Simulation summary

## Si3Ge5 (space group Cm, No. 8), +1.5% biaxial strain in the (001) plane
PBEsol results
strain energy E_s: 4.725 meV per atom
mean in-plane stress (negative in compression): 2.265 GPa

## NaYMn2O6 (space group Pmn21, No. 31)
PBE+U results
cell volume per atom: 10.6 Å^3/atom

## LaLuO2S (space group P3m1)
SevenNet-l3i5 (machine-learned potential) results
bulk modulus K: 44 GPa

## VMn2 (space group P-3m1, No. 164)
PET-OMat-S (machine-learned potential) results
ΔE_f: 0.08 eV atom⁻¹

## CaH2 (space group P42/nmc), at 16 GPa
PW91 results
remark: doubtful: it includes the strain energy of another functional's geometry
H − H(P42/mnm): -243.6 meV per atom

## Ge3Si5 (space group Cm), +1.5% uniaxial strain along [100]
Tersoff (force field) results
lowest zone-center optical phonon frequency (negative if imaginary): 135.8 cm-1

## wurtzite LiF, at 6 GPa
LDA results
remark: doubtful: it includes the strain energy of another functional's geometry
enthalpy relative to the rock-salt phase: 77.69 meV per atom

## Cd2PCl (space group R3m, No. 160), on the lattice of Cd2AsCl
PBE+D3(BJ) results
⟨d_NN⟩: 2.574 Å
average distance from the P site to its 4 nearest neighbors: 2.546 Å

## InSb
PBE0 results
theoretical smallest valence-to-conduction band gap at the same k-point: 0.719 eV
lab value: band gap = 0.17 eV (ZnS type, 298 K)

## InGaSe2Te (space group R3m, No. 160), at 1 GPa
LDA results
electronic density of states near the Fermi level (within about 0.2 eV): 0.281 states/eV per atom

## portlandite CaH2O2
r2SCAN+rVV10 results
cell volume per atom: 10.5 Å^3/atom
lab value: volume = 10.96 Å³/atom (diffraction)

## W2Co2CS (space group Pmn21)
revTPSS results
electronic density of states near the Fermi level (within about 0.4 eV): 0.629 states/eV per atom